DFT results

Mg7Al22O40 (space group Cm) / HSE06 / E_f: -3.08 eV per atom
YIrSn (space group Pnma), (210) surface / the study of adsorption in HSE06+D4 (starting from r2SCAN's structures) / O adsorption energy (HSE06+D4): -1.14 eV / C adsorption energy (HSE06+D4): 3.06 eV / ΔE_C* − ΔE_O* at the HSE06-D4 level: 4.20 eV
alpha-Pt12Si5 / r2SCAN / calculated E_gap: 0.00 eV
Nb5N6 (space group P6_3/mcm) / r2SCAN / elongation of the crystal's equilibrium form: 1 / Wulff shape flatness: 1.06 / mean specific surface energy of the Wulff polyhedron: 2.06 J/m^2 / E_f of a 5 nm nanoparticle: -1.104 eV per atom / sphericity of the equilibrium crystal shape: 0.95
ZnP4O11 (space group P-1) / HSE06 / calculated E_gap: 6.90 eV
Ti5VC3 (space group C2/m), (11-1) surface / r2SCAN / surface energy γ: 2.85 J/m^2
Cs4Sc4TaP7S28 (space group P1) / HSEsol / calculated E_gap with SO coupling: 2.96 eV / ρ_calc: 2.86 g/cm³ / energy above the convex hull of competing phases: 12 meV per atom
LiN2 (space group P63/mmc) / r2SCAN / volume per atom: 9.7 Å³ per atom
NdNi2Al5 (space group Immm) / r2SCAN / ρ_calc: 4.95 g/cm³ / energy above the convex hull of competing phases: -15 meV per atom / electronic density of states at the Fermi level N(EF): 0.31 per eV per atom
NdSbO4 (space group C2/c), (010) surface / r2SCAN / surface energy γ: 0.95 J/m^2
Os16Ga48O (space group Fmmm), treated as non-magnetic / r2SCAN / volume per atom: 17.6 Å³ per atom
Nb6C5 (space group Pmmm), (001) surface / r2SCAN / surface energy γ: 1.92 J/m^2
Ca5Si2N6 (space group C2/m) / r2SCAN / volume per atom: 14.1 Å³ per atom [observed: volume 14.34 Å³/atom (293 K, diffraction)]
Cu72AgSi23 (space group P-6m2) / PBEsol / E_f: -0.10 eV per atom
PtS (space group P4_2/m) / r2SCAN+rVV10 / volume per atom: 17.0 Å³ per atom [observed: PtS (P42/mmc): volume 18.36 Å³/atom (diffraction)]
Co(HCO2)2·2H2O (space group P2_1/c) / r2SCAN+U / shear modulus: 13 GPa / Young's modulus of elasticity: 35 GPa
Ba8Bi4O17 (space group Cm) / HSE06 / calculated E_gap: 1.86 eV
CdP4 (space group P2_1/c) / HSE06 with spin-orbit coupling where it matters, at 300 K / valence-band DOS effective mass md* from HSE06: 0.30 m₀
Tb2PbTe (space group I4_1/amd) / r2SCANh / E_f: -1.28 eV per atom
Y15Bi16MoO48 (space group R3) / r2SCAN / volume per atom: 15.7 Å³ per atom
SmRhBi (space group Pnma), (101) surface / r2SCAN+rVV10 / vacuum work function: 4.35 eV
CuMgInTe3 (space group Cm), (010) surface / r2SCAN+rVV10 / IP: 5.07 eV
TbAsO4 (space group I41/amd) / r2SCAN+rVV10 / shear modulus: 60 GPa / Young's modulus of elasticity: 158 GPa
TlBi2O6 (space group P42/mnm), (210) surface / r2SCAN / surface energy γ: 0.83 J/m^2
Y4TlS2 (space group Cmcm) / r2SCAN / elongation of the crystal's equilibrium form: 1.12 / Wulff shape flatness: 1.01 / largest {hkl} Wulff area fraction: 51 % / mean specific surface energy of the Wulff polyhedron: 0.942 J/m^2 / E_f of a 5 nm nanoparticle: -1.308 eV per atom / sphericity of the equilibrium crystal shape: 0.89
arsenopyrite-type RhSb2, H interstitial defect (H_i) / a hydrogen-like model (on r2SCAN's band mass) (remark: a hydrogen-like estimate) / EC − ED: 0.01 eV / depth ΔE of the deepest defect level from the closer of Ec and Ev: 0.01 eV
Cu15Mg8Ge8MoTe32 (space group I-4) / r2SCAN+rVV10 / shear modulus: 19 GPa / Young's modulus of elasticity: 51 GPa
ZnMoTeO6 (space group P2_12_12), scheme: MBD-FI, parts: layers / HSE06 without dispersion (on r2SCAN+D4's structures) / E_exf (HSE06, no dispersion): 2.5 meV/Å²
ilmenite LiNbO3, neutral missing O atom (VO) / r2SCAN / M_tot(with vacancy) − M_tot(pristine): 0.00 μB
TaSiAs (space group P4/nmm), (001) surface / r2SCAN / surface energy γ: 0.93 J/m^2
ordered Sr0.5Ca0.5O2 (space group C2) / r2SCAN+rVV10 / ρ_calc: 3.89 g/cm³ / energy above the convex hull of competing phases: 22 meV per atom / cohesive energy Ec: 4.77 eV per atom
Cu2C5NH12Br3 (space group P-1) / r2SCAN+rVV10 / volume per atom: 11.2 Å³ per atom [observed: volume 11.74 Å³/atom (173 K, diffraction)]